Calculated properties

At the HSE06+D3(BJ) level, a neutral In-on-Te antisite in InTeI (C2/m) (36-atom cell, from the pure elements) (remark: doubtful: it includes the strain energy of another functional's geometry) shows a defect formation energy of 2.56 eV. According to r2SCAN meta-GGA, Mo12PtSi3 (Pmmm) has a lattice parameter a of 4.911 angstrom, a cell parameter along the b axis of 4.916 angstrom and a unit-cell parameter c of 9.832 angstrom. According to HSE12s, a SrAgAl2Si(010) slab (Imm2) (6.6 Å thick layer) has a density of states within about 0.2 eV of the Fermi energy of 0.348 states/eV per atom. According to r2SCAN+rVV10, an In4AlN2As3(11-20) slab (R3m) (3.9 Å thick layer) has an IP of 5.38 eV. According to r2SCAN meta-GGA, an antimony dopant on a silicon site (Sb_Si) in CuGaSiO4 (I212121) (1 out of 4) has a net spin magnetic moment per cell of 1 Bohr magnetons and a max. atomic spin moment ms of 0.409 Bohr magnetons. At the DFT-LDA level, a sheet of Hf2PtSe3Te3 (Cm) (1 layer) (remark: doubtful: it includes the strain energy of another functional's geometry) shows a heat of formation of -0.72 eV atom⁻¹. According to SevenNet-0 (machine-learned potential), La2Co2Ge2N (C2/m) has a wavenumber of the lowest-lying optical phonon at the Brillouin zone centre (negative if imaginary) of 62.26 1/cm. According to DD-RSH-CAM, Sb substituting for S (site 5 of 5) in W2Mo2S5Se3 (Cm) (10% Sb) (remark: doubtful: a hybrid seldom loses a moment, so this one has probably kept a false state from its start) has a calculated maximum gap around the Fermi energy of 1.056 eV, a calculated E_LUMO − E_HOMO of 0.000 eV, a net spin magnetic moment per cell of 0.000 Bohr magnetons and a max. atomic spin moment ms of 0.002 Bohr magnetons. At the HSE06 hybrid DFT level, a BaMnPF(100) slab (P4/nmm) (5.9 Å thick layer) shows a density of states within about 0.2 eV of the Fermi energy of 0.242 states/eV per atom, a spin polarization near EF of 60.10 % and a max. atomic spin moment ms of 3.779 Bohr magnetons. According to mBJ, Cd substituting for V in wolframite-type InVO4 (P2/c) (1 in 4) has a net spin magnetic moment per cell of 3 Bohr magnetons and a max. atomic spin moment ms of 0.781 Bohr magnetons. At the r2SCAN+rVV10 level, a HfTiCu(110) slab (P4/nmm) (4.3 Å thick layer) shows an electron work function of 4.14 eV. At the HSE06 hybrid DFT level, the (11-20) surface of BaVRuO6 (P312) (7.7 Å film) (remark: not the ground state) shows a mean nearest-neighbour distance of 1.877 angstrom, a vertical distance between the film's topmost and bottommost nuclei of 8.025 angstrom and a smallest interatomic separation of 1.618 angstrom. At the r2SCAN+rVV10 level, the (110) surface of SrScCuTe3 (Cmcm) (8.0 Å film) shows a calculated E_gap of 1.24 eV. According to DFT-LDA, CmAs (Fm-3m) has a density of states within about 0.2 eV of the Fermi energy of 0.238 states/eV per atom, a Fermi-surface average of vF of 4.805 10⁵ m/s, a spin polarization near EF of -0.97 % and a max. atomic spin moment ms of 6.609 Bohr magnetons. At the DFT (PBEsol) level, a neutral Fe-on-Cu antisite in Sc8FeCu2 (C2/m) (33-atom cell) shows a density of states within about 0.4 eV of the Fermi energy of 0.903 states/eV per atom. According to HSE06 hybrid DFT, CuAlSTe (Cc) has a V/N of 22.7 A^3/atom. At the r2SCAN meta-GGA level, a platinum dopant on a silver site (Pt_Ag) in Rb2AgBr3 (Pnma) (1 out of 8) shows an energy of substitution of 2.61 eV. According to rVV10, a neutral Se-on-W antisite (site 2 of 3) in TaW3S2Se6 (Pm) (24-atom cell) has a density of states within about 0.4 eV of the Fermi energy of 0.218 states/eV per atom. At the r2SCAN meta-GGA level, a fluorine dopant on a chlorine site (F_Cl) in potassium hexachloromanganate(IV) (Fm-3m) (1 out of 24) (remark: doubtful) shows a calculated maximum gap around the Fermi energy of 1.150 eV. According to DFT (PBEsol), ZrTaC2 (C2/m) has a lattice parameter a of 10.66 angstrom, a cell parameter along the b axis of 3.213 angstrom, a unit-cell parameter c of 5.571 angstrom, a crystal density of 10.48 g/cm³, a mean nearest-neighbour distance of 2.251 angstrom and a lattice parameter β (conventional cell) of 100.2 °. At the CHGNet 0.3.0+D3(BJ) (machine-learned potential) level, a two-dimensional crystal of titanium(II) bromide (C2/m) (2 layers thick) shows a cleavage energy Ecl of 0.38 J m⁻². At the r2SCAN meta-GGA level, the (100) surface of Mg2V3O8 (C2/m) (9.8 Å film) shows a max. atomic spin moment ms of 0.872 Bohr magnetons. According to r2SCAN meta-GGA, a NbRu5Al4(110) slab (P4/mmm) (8.6 Å thick layer) has an electron work function of 4.68 eV. According to AM05, V5MnSi2 (P-4m2) (remark: doubtful: the average over energy may be far from the value at the Fermi level itself, and can even change the other way) has a density of states within about 0.4 eV of the Fermi energy of 0.895 states/eV per atom. According to MS1, L10 FePt (P4/mmm) has a density of states within about 0.4 eV of the Fermi energy of 0.632 states/eV per atom, a spin polarization near EF of -46.34 % and a max. atomic spin moment ms of 3.182 Bohr magnetons. When FePt (P4/mmm) is measured, the ordered moment is 2.8 μB (for Fe, by neutron diffraction, on a bulk sample). At the r2SCAN meta-GGA level, a Ti3C2O(010) slab (C2/m) (9.1 Å thick layer) shows a density of states within about 0.2 eV of the Fermi energy of 0.464 states/eV per atom. According to SevenNet-0 (machine-learned potential), ilmenite magnesium metastannate has a Voigt–Reuss–Hill shear modulus of 64.01 GPa, a Young's modulus (Voigt–Reuss–Hill average) of 166.3 GPa, an elastic constant C11 of 255.3 GPa, an elastic constant C12 of 113.2 GPa, an elastic constant C13 of 81.55 GPa and an elastic constant C33 of 196.9 GPa. According to r2SCAN meta-GGA, WMo2CrN4 (P-6m2) has a V/N of 9.6 A^3/atom. According to r2SCAN+D3(BJ), a neutral boron antisite on the platinum site (B_Pt) (6-fold site) in BaLaPt8B2 (P6/mmm) (36-atom supercell) has a density of states within about 0.4 eV of the Fermi energy of 0.344 states/eV per atom. According to HSE06 hybrid DFT, a film with its surfaces parallel to the (100) planes of HfGe2BiO8 (thickness ≈ 10 Å, Se substituted for the outermost O) (remark: doubtful) has a density of states within about 0.2 eV of the Fermi energy of 0.099 states/eV per atom. At the r2SCAN meta-GGA level, a vanadium dopant on a hafnium site in CaY2HfAs4 (P2/m) (1 out of 4) shows a density of states within about 0.4 eV of the Fermi energy of 0.204 states/eV per atom, a spin polarization near EF of 27.00 %, a net spin magnetic moment per cell of 1.782 Bohr magnetons and a max. atomic spin moment ms of 2.049 Bohr magnetons. At the DFT (PBEsol) level, Ba4SrAu (P21/m) shows a V/N of 49.7 A^3/atom.